Simulation summary

Within r2SCAN+SOC, a (101)-oriented surface of Mg4YPt5 (space group P4/mmm) (9.8 Å thick film) is found to have a workfunction of 3.86 eV.

Gallium replacing zinc (Ga_Zn) in BaNi3Zn2 (space group P6/mmm) (dopant: Ga, 16.7%) was studied in HSE06, where its density of electronic states g(E) within roughly 0.4 eV on either side of the Fermi level equals 0.321 states/eV per atom.

Ba2SrAlO (space group P4/mmm) was studied in r2SCAN, where its cell volume per atom equals 31.1 Å^3/atom.

Within HSE12s, Mg4Ag2Cu (space group R-3m) is found to have a density of electronic states g(E) within roughly 0.4 eV on either side of the Fermi level of 0.295 states/eV per atom.

Within r2SCAN, a (110)-oriented surface of Sr2IrGe (space group Amm2) (9.5 Å thick film) is found to have a computed band gap of 0.00 eV.

Within r2SCAN+D3(BJ)-ATM, aluminum replacing phosphorus (Al_P) (site 2 of 2) in orthorhombic cadmium diphosphide (1 out of 16) is found to have a computed width of the largest electronic gap close to EF of 0.680 eV and a computed energy gap between occupied and unoccupied states of 0.680 eV. In the lab, undoped CdP2 (P43212) shows a band gap of 2.02 eV (single crystal, 293 K).

Within LDA, a (010)-oriented surface of SrVO3 (space group P2_1/m) (5.9 Å thick film) is found to have a VBM depth below vacuum of 2.61 eV.

Cobalt replacing magnesium (Co_Mg) in trirutile magnesium tantalate (1 out of 4) was studied in r2SCAN, where its total magnetic moment per cell equals 3 μB and its highest spin moment of any atom equals 2.639 μB.

Within PBEsol, S substituting for O in La2BiO2 (space group I4/mmm) (1 in 10) is found to have an energy of substitution of 4.16 eV.

Within PBEsol, a (10-11) film of Zr3O2 (thickness of about 12 Å, with substitution of the outermost Zr by Hf) is found to have a workfunction of 3.09 eV.

Within PBEsol, a (100)-oriented surface of PrZnSbO (space group P4/nmm) (6.1 Å thick film) is found to have a highest spin moment of any atom of 1.912 μB.

Ag2SiTe3 (space group P21/c) was studied in PBEsol, where its lattice parameter along the a axis equals 7.086 Å, its b lattice parameter equals 7.261 Å and its lattice constant c equals 14.64 Å.

Within MGGAC, AlGa2PAs2 (space group C2/m) is found to have a density of electronic states g(E) within roughly 0.4 eV on either side of the Fermi level of 0.406 states/eV per atom.

A (100)-oriented surface of Hf5CN4 (space group C2/m) (9.2 Å thick film) was studied in HSEsol, where its computed band gap equals 0.00 eV.

A neutral missing indium atom (v_In) (site 2 of 2) in Pd15CuIn4 (space group P4/mmm) (simulation box of 40 atoms) was studied in r2SCAN, where its average outward relaxation of the first-neighbor shell around the defect equals -0.044 Å and its maximum host-atom displacement equals 0.092 Å.

Within HSE12, Cu2HgGeSe2Te2 (space group Fmm2) (remark: doubtful) is found to have a computed band gap of 0.57 eV.

A (10-10)-oriented surface of wurtzite cadmium selenide (space group P6_3mc) (11.2 Å thick film) was studied in r2SCAN+D4, where its VBM depth below vacuum equals 5.96 eV. Experiment gives CdSe (wurtzite, P63mc) an ionisation energy of 6.62 eV (photothreshold).

Within PET-OMat-S (machine-learned potential), a neutral missing indium atom (v_In) (site 1 of 4) in In4Ga2PAs5 (space group Pmm2) (relative to the pure elements, supercell of 24 atoms) is found to have a formation energy of 2.99 eV.

Within r2SCAN, germanium replacing boron (Ge_B) (site 1 of 4) in InAlB4N6 (space group P3m1) (dopant: Ge, 25%) (remark: doubtful: the moment doesn't fit the electron count, so bands are partly filled on this k-mesh) is found to have a computed energy gap between occupied and unoccupied states of 0.000 eV.

Within HISS, a (11-20)-oriented surface of InGa2AlP4 (space group P3m1) (5.9 Å thick film) is found to have a VBM depth below vacuum of 6.36 eV.

Within PBEsol, Mg2ZrRh (space group I4/mmm) is found to have a B0 of 79 GPa.

A neutral missing palladium atom (v_Pd) (next to 4 Al and 8 Pt) in Pt4Pd3Al (space group I4/mmm) (relative to the pure elements, supercell of 32 atoms) was studied in r2SCAN+D3(BJ)+SOC (remark: doubtful: it includes the strain energy of another functional's geometry), where its formation energy equals 1.30 eV.

Fe3Nb3SO11 (space group P1) (far pair) was studied in B3PW91 (remark: not the ground state; doubtful: the run may have ended in a false, metastable or unconverged electronic or spin state), where its total magnetic moment per cell equals 28 μB.

Within BEEF-vdW, VSnPt2Se8 (space group C2/m) is found to have a magnetization M of 0.12 μB per atom.